Calculated properties

| crystal | space group | case | functional | remark | result | experiment |
|---|---|---|---|---|---|---|
| RbPS3 | Immm | - | r²SCAN | - | volume 28 Å³/atom | - |
| Rh3Co intermetallic | P63/mmc | neutral cobalt vacancy, periodic cell with 24 atoms | HSE06 | doubtful: the run may have ended in a false, metastable or unconverged electronic or spin state | net spin moment of the cell 23.04 μB | - |
| Cu4AgLi3Ba4As8 | I-42m | - | HSE06 | - | formation energy -0.7 eV/atom | - |
| TaFe4Al3 intermetallic | P4/mmm | (110) surface, 6.2 Å thick film | HSE06 | - | magnetic moment 1.1 μB/atom | - |
| FeIr6Pt intermetallic | P4/mmm | silver on the iridium site (next to 2 Fe, 8 Ir and 2 Pt), sublattice concentration 1/24 | HSE06 | - | density of states within about 0.4 eV of the Fermi level 0.684 states/eV per atom; spin polarisation near the Fermi level 5.27 %; net spin moment of the cell 14.52 μB; largest spin moment on one atom 3.680 μB | - |
| niobium disilicide (NbSi2) | P3112 | neutral niobium vacancy, periodic cell with 27 atoms | r²SCAN | - | mean outward shift of the defect site's first shell of neighbours -0.062 Å; largest shift of a host atom 0.158 Å | - |
| MnLi2TeO6(100) slab | C2 | 4.7 Å thick film | HISS | - | ionization potential 7.8 eV | - |
| U2Ce2B3C5 | Pmm2 | - | SevenNet-0 (machine-learned potential) | doubtful: the cell and its end members may not have kept one structure | energy of mixing from U4B3C5 and Ce4B3C5 in the Pmm2 structure 20.43 meV/atom | - |
| Sn3HfS4Se4 | P3m1 | neutral tin vacancy (site 1 of 3), periodic cell with 36 atoms | HSE06+D3(BJ) | - | theoretical widest gap near the Fermi level 1.412 eV; theoretical gap between filled and empty levels 1.412 eV | - |
| full-Heusler Ru2TiGe(110) slab | - | 4.3 Å thick film | r²SCAN | - | surface energy 2.3 J/m2 | - |
| NbAuAl | P-6m2 | (11-20) surface, 13.1 Å film | PBEsol | - | density of states within about 0.2 eV of the Fermi level 0.630 states/eV per atom | - |
| hafnium niobium titanium carbide Hf2Nb3TiC6 | C2/m | (100) surface, 9.5 Å thick film | PET-OMat-S (machine-learned potential) | - | surface energy 3.1 J/m2 | - |
| ytterbium trialuminide (YbAl3) | Pm-3m | - | PBEsol | - | formation energy -0.4 eV/atom | formation enthalpy = -130 kJ/mol, or -0.3368 eV/atom (powder, direct calorimetry) |
| strontium tin telluride SrSn5Te6 | C2/m | (010) surface, 6.7 Å thick film | r²SCAN | - | theoretical band gap 0.0 eV | - |
| ordered InP0.75Sb0.25(11-20) slab | R3m | 4.3 Å thick film | LDA | - | electron affinity 3.8 eV | - |
| YNiAl2 intermetallic | Cmcm | - | r²SCAN | - | elastic Debye temperature 464.7 K | - |
| InSbSe3 | - | two-dimensional (2D) nanosheet | LDA | - | ionization potential 5.5 eV | - |
| Sc6AsS5 | C2/m | - | LDA | - | density of states within about 0.4 eV of the Fermi level 0.514 states/eV per atom | - |
| Nb8W intermetallic | I4/mmm | (110) surface, 6.9 Å thick film | r²SCAN | - | mean distance to the nearest neighbour 2.791 Å; distance between the film's outermost nuclei 4.549 Å; shortest distance between two atoms 2.767 Å | - |
| Ca2Ni3GaGe4 | P-4m2 | neutral Ni-on-Ge antisite (site 2 of 3), 30-atom cell | r²SCAN | - | density of states within about 0.4 eV of the Fermi level 0.474 states/eV per atom | - |
| Hf5CN4 | C2/m | (110) surface, 9.1 Å film | PBEsol | - | density of states within about 0.2 eV of the Fermi level 0.329 states/eV per atom | - |
| IrPt4Ni5 intermetallic | P4/mmm | (110) surface, 7.6 Å thick film | r²SCAN | - | surface energy 2.3 J/m2 | - |
| barium hafnium nitride BaHf3N4 | P63/mmc | - | HSE06 | - | density of states within about 0.4 eV of the Fermi level 0.226 states/eV per atom | - |
| Ga6Te3SeS2 | Cm | aluminum on the gallium site (site 4 of 6), sublattice concentration 1/18 | r²SCAN+D3(BJ) | - | lattice constant a 17.72 Å; lattice constant b 3.878 Å; lattice constant c 10.12 Å; mean distance from the doped site to its 4 nearest neighbours 2.582 Å; change in volume per atom 0.241 % | - |